Simulation summary

| Crystal | Symmetry | System | Theory | Remark | Result | experiment |
|---|---|---|---|---|---|---|
| ZrTiW2N4 | I-4m2 | keeping the ZrTiNb2N4 lattice | revPBE | - | theoretical VBM–CBM gap 0.00 eV | - |
| TiNi2Sn | Fm-3m | at 6 GPa | DFT (PBEsol) | - | K_0 201 GPa | - |
| TiMo2 | I4/mmm | - | DFT (PBE) | without LO-TO splitting | highest-frequency Γ mode without LO–TO splitting 257 cm⁻¹ | - |
| HfNbC2 | P4/mmm | - | DFT (PBEsol) | - | V/N 11.6 Å^3/atom | - |
| K2S | Fm-3m | - | PW91 | - | theoretical VBM–CBM gap 2.38 eV | - |
| K4ZnAs2 | R-3m | biaxial ε_∥ = +1%, (0001) plane | HSE06@PBE | - | theoretical min. direct gap 1.423 eV | - |
| K4BeAs2 | R-3m | - | DFT (PBEsol) | - | theoretical min. direct gap 0.949 eV | - |
| TiWN | I4_1md | - | DFT (r2SCAN) | - | formation energy -0.84 eV/atom | - |
| TiSiC2 | R3m | - | WC | - | theoretical VBM–CBM gap 1.22 eV | - |
| D022-TiGa3 | - | - | DFT (PBEsol) | - | basal-plane ρ_e-ph at 300 K 11.35 μΩ-cm; phonon contribution to the c-axis resistivity at 300 K 12.60 μΩ-cm; λ_e-ph 0.211; 300 K electron mean free path 12.83 nm | - |
| ScInN2 | P4/mmm | - | PET-MAD-S 1.6 (machine-learned potential) | - | V/N 12.0 Å^3/atom | - |
| Pt | Fm-3m | - | DFT (PBEsol) | - | K_0 290 GPa | bulk modulus 282.7 GPa (fcc, 298 K, derived from single-crystal elastic constants) |
| NaIn2 | Fd-3m | - | DFT (PBEsol) | - | DOS within ~0.2 eV of E_F 0.466 states/eV per atom; intraband plasma frequency ω_p (isotropic average) 6.513 eV; product of resistivity and electron mean free path, averaged over directions 11.91 10⁻¹⁶ Ω m² | - |
| vacancy-ordered double perovskite cesium tin(IV) chloride | - | biaxial ε_∥ = -0.5%, (001) plane | DFT (PBEsol) | - | V/N 30.6 Å^3/atom | unstrained Cs2SnCl6 (Fm-3m): volume 30.77 Å³/atom (diffraction) |
| AlB2-type scandium diboride | - | - | DFT (PBEsol) | - | V/N 9.8 Å^3/atom | volume 10.08 Å³/atom (diffraction) |
| α-germanium monotelluride | - | - | DFT (r2SCAN) | - | frequency of the lowest Γ-point optical mode (negative values denote imaginary frequencies) 104.5 cm⁻¹ | - |